First-principles data

PET-MAD-S 1.6 (machine-learned potential) run on Sc4InN5 (R-3m), -3% biaxial strain in the (0001) plane finished: strain energy = 32.54 meV per atom, average in-plane normal stress (+ tensile, − compressive) = -15.91 GPa
DFT-PBE run on ordered In0.5Al1.5O3 (Cm, no. 8), (001) plane strained biaxially by +0.5% finished: average volume per atom = 11.0 Å³ per atom
DFT-r2SCAN run on Ga2AlSb3 (P3m1, no. 156) finished: softest optical mode frequency at q = 0 (negative if unstable) = 31.34 cm^-1
PET-OMat-S (machine-learned potential) run on Ti2NP (R-3m, no. 166) finished: average volume per atom = 12.4 Å³ per atom
DFT (LDA) run on ordered Si0.5Ge0.3Sn0.2 (R3m, no. 160), uniaxial [0001] strain of -1.2% finished: average volume per atom = 22.5 Å³ per atom
DFT-PBEsol run on scandium aluminate (R-3c, no. 167), at 20 GPa finished: average electron effective mass = 2.00 m_0
DFT-PBE run on ordered Si0.5Ge0.5 (P3m1, no. 156), uniaxial [1-100] strain of +1% finished: calculated bandgap energy = 0.26 eV [experimental value: Si0.5Ge0.5 (alloy, amorphous): optical gap 1.45 eV (film, hydrogenated a-Si,Ge:H, about 50 at.% Ge, glow discharge, Tauc plot)]
DFT-PBE run on ordered Mg0.5Zn0.5Bi2O6 (Pm, no. 6) finished: calculated minimum direct energy gap = 0.172 eV
DFT-PBEsol run on In3Al3PSb5 (Pm, no. 6) finished: E_form = -0.11 eV per atom
DFT-PBEsol run on barium tritelluride (P-421m, no. 113) finished: average volume per atom = 33.0 Å³ per atom
SevenNet-0 (machine-learned potential) run on GaScO3 (R32, no. 155) (remark: without LO-TO splitting) finished: maximum zone-center phonon frequency (no LO-TO splitting) = 631 cm^-1
GFN1-xTB (tight binding) run on carbon (Fd-3m, no. 227) finished: compression modulus = 530 GPa [experimental value: bulk modulus 442 GPa (diamond, isothermal)]
DFT-r2SCAN run on WO3 (P4/nmm) finished: average volume per atom = 14.0 Å³ per atom [experimental value: volume 13.83 Å³/atom (diffraction)]
rev-vdW-DF2 run on orthorhombic silicon diselenide (remark: without LO-TO splitting) finished: maximum zone-center phonon frequency (no LO-TO splitting) = 482 cm^-1 [experimental value: highest zone-centre phonon 515 cm⁻¹ (bulk chain structure of edge-sharing tetrahedra, Raman)]
DFT-r2SCAN run on orthorhombic BeSiN2 (Pna21) finished: average electron effective mass = 0.48 m_0
r2SCAN+rVV10 run on In5P3Sb2 (Cm), +3.6% biaxial strain in the (001) plane finished: average volume per atom = 30.0 Å³ per atom
SevenNet-0 (machine-learned potential) run on ordered In0.5Ga0.5P0.5Sb0.5 (Pm, no. 6), (001) plane strained biaxially by +1.5% finished: average volume per atom = 28.6 Å³ per atom
WC run on CsCuI3 (P63/mmc, no. 194) finished: D(E) averaged from about 0.2 eV below to about 0.2 eV above E_F = 0.712 states/eV per atom
DFT-PBE run on ordered Sc0.5Al0.5N (P3m1, no. 156) finished: softest optical mode frequency at q = 0 (negative if unstable) = 113.7 cm^-1, average electronic part of the relative permittivity = 5.795, direction-averaged n(0) = 2.407, n_e − n_o = -0.007
DFT-PBE run on ordered Ta0.5Nb0.5P (Cm, no. 8) finished: D(E) averaged from about 0.4 eV below to about 0.4 eV above E_F = 0.517 states/eV per atom
MACE-MPA-0 (machine-learned potential) run on LiSrIn3P4 (P-43m) finished: E_form = -0.43 eV per atom
DFT-PBE run on ordered BaZr0.5Ti0.5O3 (Amm2, no. 38), uniaxial [100] strain of -0.5% finished: first-shell Ti bond distance (max.) = 1.966 Å, mean strain normal to the load axis = 0.166 %
PET-OMat-S (machine-learned potential) run on FeCo2NiB4 (Amm2) finished: compression modulus = 279 GPa
PET-OMat-S (machine-learned potential) run on ordered Sn0.5Ge0.5S (P4/mmm, no. 123) finished: elastic stiffness constant C44 = 15.50 GPa, Hill-averaged Poisson ratio = 0.274, longitudinal sound velocity v_l (polycrystalline) = 4.338 km/s, shear sound speed (polycrystalline) = 2.421 km/s, Debye temperature from elastic wave velocities = 283.5 K
DFT (LDA) run on ordered Ba0.5Ca0.5ZrO3 (Pm, no. 6) finished: mass density = 5.364 g/cm³, average nearest-neighbour interatomic distance = 2.143 Å, cell length a = 4.186 Å, b = 5.806 Å, lattice constant c = 5.806 Å, conventional unit-cell parameter β = 90.06 degrees
PET-MAD-S 1.6 (machine-learned potential) run on AgCu2In (F-43m, no. 216) finished: softest optical mode frequency at q = 0 (negative if unstable) = 106.9 cm^-1
DFT-PBE run on ScYGa2N4 (R3m) finished: average electron effective mass = 0.32 m_0
CHGNet 0.3.0 (machine-learned potential) run on ZrN (P63/mmc) finished: average volume per atom = 12.2 Å³ per atom [experimental value: ZrN (Fm-3m): volume 11.99 Å³/atom (diffraction)]
CHGNet 0.3.0 (machine-learned potential) run on Ba2ZrVS6 (P-3m1, no. 164), (11-20) plane strained biaxially by -0.75% finished: strain energy = 0.441 meV per atom, average in-plane normal stress (+ tensile, − compressive) = -0.368 GPa
DFT-PBEsol run on PtH4 (I41md, no. 109), (001) plane strained biaxially by +2% finished: softest optical mode frequency at q = 0 (negative if unstable) = 118.8 cm^-1
SevenNet-l3i5 (machine-learned potential) run on Mg2GeSiO6 (Cc) finished: compression modulus = 96 GPa
DFT-r2SCAN run on monoclinic potassium hexabromostannate finished: calculated minimum direct energy gap = 2.218 eV